According to MACE-MPA-0 (machine-learned potential), Nb2Se5 (Pmm2, No. 25) has a formation energy of -0.39 eV atom⁻¹. According to PET-OMAD-S+D3(BJ) (machine-learned potential), Mo2SSe3 (P-3m1, No. 164) (P-3m1 ordering, 20% unlike pairs) has a formation energy of -0.79 eV atom⁻¹. According to PBE, wurtzite zinc sulfide ((0001)-plane biaxial strain: +2%) (remark: without LO-TO splitting) has a highest optical phonon frequency at Γ of 316 1/cm. In the lab, unstrained ZnS (F-43m) shows a highest zone-centre phonon of 277.5 cm⁻¹ (16 K, Raman scattering). At the vdW-DF-cx level, PtSTe (P3m1, No. 156) (under 1 GPa pressure) shows a V/N of 20.4 Å³ per atom. According to PBE, an ultrathin sheet of Sb2Br2ClI3 has an average nearest-neighbour interatomic distance of 2.853 Å, a vertical height h between the lowest and highest atoms of 3.742 Å, a lattice constant a of 7.418 Å, a length of lattice vector b of 12.72 Å and a Sb-site bond length averaged over the 6 nearest neighbours of 2.928 Å. At the r2SCAN level, WTiO4 (I-4m2, No. 119) (at the lattice parameters of NbWO4) shows an average nearest-neighbour interatomic distance of 1.993 Å and a Ti-site bond length averaged over the 6 nearest neighbours of 2.019 Å. According to PBEsol, TiZr2N3 (P2/m, No. 10) has a V/N of 11.0 Å³ per atom. At the HSE06 level, an ultrathin sheet of Sb2PCl2I shows a valence band maximum below the vacuum level of 5.40 eV.